First-principles data

HSE06@PBE gives hexagonal La2O3 in P-3m1 ((0001) biaxial strain, ε = +0.75%) a computed VBM–CBM gap of 5.64 eV. As measured, unstrained La2O3 (P-3m1) has a band gap of 5.5 eV (optical edge). GW (G0W0 from PBE) predicts that orthorhombic GaB3N2As2 in Pmm2 has a computed VBM–CBM gap of 0.84 eV. HSE gives monoclinic hafnium titanium oxide HfTi3O8 in C2/m ((001) biaxial strain, ε = +1.2%) a computed VBM–CBM gap of 3.35 eV. GGA-PBE gives rhombohedral In2Al2O3S3 in R3 (at 15 GPa) a computed VBM–CBM gap of 0.00 eV. GW (G0W0 from PBE) gives tetragonal tin oxide SnO2 in P4_2/nmc a computed VBM–CBM gap of 1.90 eV. As measured, SnO2 (rutile, P42/mnm) has a band gap of 3.5 eV. optB88-vdW gives hexagonal lanthanum ruthenium platinum boride La2Ru3Pt3B4 in P6/mmm (-3% equibiaxial strain in (10-10), other strain components zero) a computed VBM–CBM gap of 0.00 eV. r²SCAN predicts that monoclinic niobium molybdenum nitride NbMo5N6 in C2/m has a computed VBM–CBM gap of 0.00 eV. GGA-PBE gives tetragonal strontium titanium tin oxide Sr2TiSnO6 in P4/mmm (+1% uniaxial strain parallel to [100]) a computed VBM–CBM gap of 2.84 eV. WC gives trigonal HgZnSeTe in P3m1 ((11-20) biaxial strain, ε = +1.5%) a computed VBM–CBM gap of 0.00 eV. LAK gives trigonal tin silicide SnSi3 in P3m1 (lattice fixed to that of GeSi3) (remark: doubtful: so small a gap may close between the k-points) a computed VBM–CBM gap of 0.04 eV. HSE06@PBE gives Si2GeO6 in C222 (+0.8% uniaxial strain along [100]) a computed VBM–CBM gap of 6.40 eV. PBE+U predicts that an ultrathin sheet of CrOBr (in-plane strain: -3%, biaxial) has a computed VBM–CBM gap of 1.07 eV. GGA-PBEsol gives tetragonal sodium iron arsenide NaFeAs in P4/nmm ((001) biaxial strain, ε = -2.4%) a computed VBM–CBM gap of 0.00 eV. HSE06@PBE gives rhombohedral MgZnSnGeO6 in R3 (at 6 GPa) a computed VBM–CBM gap of 4.40 eV. GW (G0W0 from PBE) predicts that rock-salt SrSe in Fm-3m has a computed VBM–CBM gap of 3.66 eV. Measurements on it find a band gap of 3.81 eV (single crystal, optical spectra). GGA-PBE predicts that orthorhombic intermetallic TaCoCu in Cmcm (shear strain of +3% between the [001] and [010] directions) has a computed VBM–CBM gap of 0.00 eV. PBE+D3(BJ) predicts that CdSnO2 in P21/m (at 9 GPa) (remark: doubtful: the gap is so narrow that the bands may be crossed or inverted) has a computed VBM–CBM gap of 0.09 eV. WC gives monoclinic Sr2MgB2Se6 in C2/m a computed VBM–CBM gap of 1.08 eV. HSE06@PBE predicts that rhombohedral barium aluminum hafnium oxide BaAl2HfO6 in R32 has a computed VBM–CBM gap of 5.05 eV. r2SCAN+rVV10 predicts that rutile VO2 in P42/mnm (+1% uniaxial strain along [001]) has a computed VBM–CBM gap of 0.00 eV. When unstrained VO2 (phase not stated) is measured, the band gap is 0.67 eV (semiconducting state, below transition). HSE06@PBE gives trigonal Al4Se3S in P3m1 a computed VBM–CBM gap of 1.95 eV. LDA predicts that rhombohedral SnGe4STe4 in R3m has a computed VBM–CBM gap of 0.58 eV. LDA gives trigonal Ge2As2Te5 in P-3m1 a computed VBM–CBM gap of 0.17 eV. GGA-PBEsol gives orthorhombic barium titanium tin oxide Ba3Ti2SnO9 in Pmm2 (+4.5% axial strain along [010] at fixed cross-section) a computed VBM–CBM gap of 1.89 eV.